First-principles data

Calculations on α-NiS in P63/mmc with GGA-PBEsol yield a lowest zone-center optical phonon frequency (negative if imaginary) of 94.18 1/cm.
With GGA-PBE, we obtain for monoclinic ordered Mg$_{0.5}$Cd$_{0.25}$Zn$_{0.25}$Se in Pm, #6 (uniaxial [100] strain of +2%, laterally clamped) a lowest zone-center optical phonon frequency (negative if imaginary) of 43.89 1/cm.
Calculations on monoclinic TiSiO$_4$ in C2, #5 with SevenNet-0 (machine-learned potential) yield a lowest zone-center optical phonon frequency (negative if imaginary) of -28.80 1/cm.
Calculations on Sr2CaO3 in P-3m1 (+2.4% biaxial strain in the (0001) plane, other dimensions held) with revPBE+D3 yield a lowest zone-center optical phonon frequency (negative if imaginary) of 92.53 1/cm.
Calculations on Fe2CoPd in P4/mmm with MACE-MPA-0 (machine-learned potential) yield a lowest zone-center optical phonon frequency (negative if imaginary) of 56.04 1/cm.
With GGA-PBEsol, we obtain for tetragonal rutile SnO$_2$ ((001) in-plane biaxial strain of +2.4%) a lowest zone-center optical phonon frequency (negative if imaginary) of 123.3 1/cm.
With GFN1-xTB (tight binding), we obtain for rhombohedral ordered AlAs$_{0.75}$Sb$_{0.25}$ in R3m, #160 (pressurized to 8 GPa) a lowest zone-center optical phonon frequency (negative if imaginary) of -52.77 1/cm.
Experiment gives unstrained HfO2 (phase not stated) an electronic permittivity of 4 (from refractive index squared). With GGA-PBEsol, we obtain for tetragonal HfO$_2$ in P4$_2$/nmc, #137 ((001) in-plane biaxial strain of -2.4%) a lowest zone-center optical phonon frequency (negative if imaginary) of 115.4 1/cm and a direction-averaged optical dielectric constant of 5.131.
With PBE+D3(BJ), we obtain for trigonal WZrS$_4$ in P-3m1, #164 a lowest zone-center optical phonon frequency (negative if imaginary) of 15.79 1/cm.
Calculations on tetragonal PNbS$_4$ in I-4, #82 with GGA-PBEsol yield a lowest zone-center optical phonon frequency (negative if imaginary) of 98.46 1/cm.
Measurements on SiO2 (P41212) find an electronic permittivity of 2.2 (along c). Calculations on alpha-cristobalite SiO2 in P41212 with GGA-PBEsol yield a lowest zone-center optical phonon frequency (negative if imaginary) of 45.01 1/cm and a direction-averaged optical dielectric constant of 2.253.
With SevenNet-l3i5 (machine-learned potential), we obtain for rhombohedral BiRuSc$_2$O$_6$ in R3, #146 a lowest zone-center optical phonon frequency (negative if imaginary) of 95.64 1/cm.